Calculated properties

According to DFT (r2SCAN), Pb4Cd2Se5S (C2/m) has a calculated band gap of 0.62 eV.
According to BLYP, Hf5BN4 (No. 87) (under 3 GPa) has a D(E) averaged from about 0.2 eV below to about 0.2 eV above E_F of 0.266 states/eV per atom.
At the DFT (r2SCAN) level, Sr2Ca4TeSe5 (No. 5) ([100], [010] shear strain component = +3.38%) shows a wavenumber of the lowest-lying optical phonon at the Brillouin zone centre (negative if imaginary) of 83.09 cm^-1.
According to DFT (PBEsol), MgRhZn (No. 38) (+3% biaxial (100) strain at constant perpendicular cell length) has a wavenumber of the lowest-lying optical phonon at the Brillouin zone centre (negative if imaginary) of 72.84 cm^-1.
At the DFT (r2SCAN) level, In2AlP3 (Cm) shows a wavenumber of the lowest-lying optical phonon at the Brillouin zone centre (negative if imaginary) of 40.17 cm^-1.
According to DFT-LDA, CsCl-type MnPd (biaxially strained by +2% in the (110) plane) (remark: not the ground state) has a V/N of 14.2 Å^3/atom. In experiments on unstrained MnPd (Pm-3m), the volume is 15.63 Å³/atom (diffraction).
According to evGW0@r2SCAN, Cd2Br5Cl (No. 5) has a calculated band gap of 5.18 eV.
At the r2SCAN+D3(BJ) level, MgTe (magnesium telluride) (No. 166) (remark: without LO-TO splitting) shows a highest-frequency Γ mode without LO–TO splitting of 261 cm^-1.
According to HISS, AgCu5 (No. 123) (under 5 GPa) has a wavenumber of the lowest-lying optical phonon at the Brillouin zone centre (negative if imaginary) of 79.83 cm^-1.
At the DFT (r2SCAN) level, Zn4InGaO7 (No. 194) (biaxially strained by +1.2% in the (0001) plane) shows a calculated direct gap E_g,dir of 1.530 eV.
According to TM, AgZn2InS4 (I-42m) has an E_f of -0.57 eV atom⁻¹.
At the DFT (r2SCAN) level, InAl5Sb6 (No. 21) shows a calculated direct gap E_g,dir of 1.458 eV.
At the DFT (PBEsol) level, Zr4AgAl3 (No. 139) shows an E_f of -0.37 eV atom⁻¹.
According to PBEsol+DMFT, Nb2Sn (No. 69) has a highest long-lived on-site d-electron moment in the paramagnetic (PM) phase of 0.070 μ_B, a max. d-shell μ_inst of 1.744 μ_B and a quasiparticle mass enhancement factor m*/m_b of 1.113.
At the PBEsol+DMFT level, NbSiBi (No. 129) shows a highest long-lived on-site d-electron moment in the paramagnetic (PM) phase of 0.092 μ_B, a max. d-shell μ_inst of 1.731 μ_B and a quasiparticle mass enhancement factor m*/m_b of 1.078.
According to HISS, YNbO4 (yttrium orthoniobate) (No. 13) has a V/N of 12.0 Å^3/atom. In the lab, YNbO4 (C2/c) shows a volume of 12.36 Å³/atom (diffraction).
According to vdW-DF3-opt2, W2AlGaS8 (No. 8) has an E_f of -0.73 eV atom⁻¹.
At the r2SCAN+rVV10 level, FeCoGe4 (Cmmm) shows a V/N of 16.4 Å^3/atom.
At the hybrid DFT (HSE06) level, Ru7Rh2 (No. 162) shows an elastic stiffness coefficient c33 of 713.4 GPa, an elastic stiffness coefficient c44 of 199.1 GPa, a ν (Hill average) of 0.224, a speed of sound (longitudinal, polycrystalline) of 7.154 km s⁻¹, a S-wave velocity of the polycrystalline material of 4.266 km s⁻¹ and a Debye temperature from elastic constants of 593.4 K.
According to hybrid DFT (HSE06), wurtzite zinc monoxide (No. 186) ([1-100], [11-20] shear strain component = +3%) has a wavenumber of the lowest-lying optical phonon at the Brillouin zone centre (negative if imaginary) of 97.36 cm^-1.
At the DFT (r2SCAN) level, Sr3Ta2O8 (No. 166) (remark: without LO-TO splitting) shows a highest-frequency Γ mode without LO–TO splitting of 902 cm^-1.
At the PBE0 level, NaAgC2 (No. 123) (remark: without LO-TO splitting) shows a highest-frequency Γ mode without LO–TO splitting of 2059 cm^-1. In experiments on NaAgC2 (P4/mmm), the highest zone-centre phonon is 1965 cm⁻¹ (powder, Raman).
According to DFT (PBEsol), LaScO2Te (No. 107) has an E_f of -2.87 eV atom⁻¹.
According to SOGGA11, Co2Ni4Pt3 (No. 12) has a D(E) averaged from about 0.4 eV below to about 0.4 eV above E_F of 1.376 states/eV per atom, a spin polarization near the Fermi level of -65.00 %, a largest atomic spin magnetic moment of 1.918 μ_B and an alloy formation enthalpy from the P-3m1 parent compounds Ni2Pt and Co2Pt of -9.135 meV/atom.
According to PBEsol+DMFT, Ta2Ru (No. 139) has a highest long-lived on-site d-electron moment in the paramagnetic (PM) phase of 0.158 μ_B, a max. d-shell μ_inst of 1.517 μ_B and a quasiparticle mass enhancement factor m*/m_b of 1.128.
At the DFT (r2SCAN) level, BaSrW2O8 (No. 82) shows an E_f of -2.87 eV atom⁻¹.
At the optB86b-vdW level, Ba2Au (No. 164) ([11-20], [0001] shear strain component = +4.5%) shows a D(E) averaged from about 0.2 eV below to about 0.2 eV above E_F of 0.837 states/eV per atom, a mean magnitude of the group velocity on the Fermi surface of 4.188 10⁵ m/s, a strain energy per atom of 1.517 meV/atom and a shear stress τ of 0.231 GPa.
At the rVV10 level, RuAuSn4 (No. 123) shows a V/N of 24.4 Å^3/atom.
According to DFT (PBEsol), BaB2SiO6 (No. 148) has a calculated band gap of 4.94 eV.
According to SCAN+rVV10, PdRh2 (No. 71) has a D(E) averaged from about 0.2 eV below to about 0.2 eV above E_F of 1.631 states/eV per atom and a mean magnitude of the group velocity on the Fermi surface of 3.357 10⁵ m/s.
According to Stillinger-Weber (force field), Hg4Zn3Se2Te5 (R3m) (remark: without LO-TO splitting) has a highest-frequency Γ mode without LO–TO splitting of 291 cm^-1.
According to optPBE-vdW, Zr4HfGa (P4/mmm) has a D(E) averaged from about 0.4 eV below to about 0.4 eV above E_F of 1.184 states/eV per atom.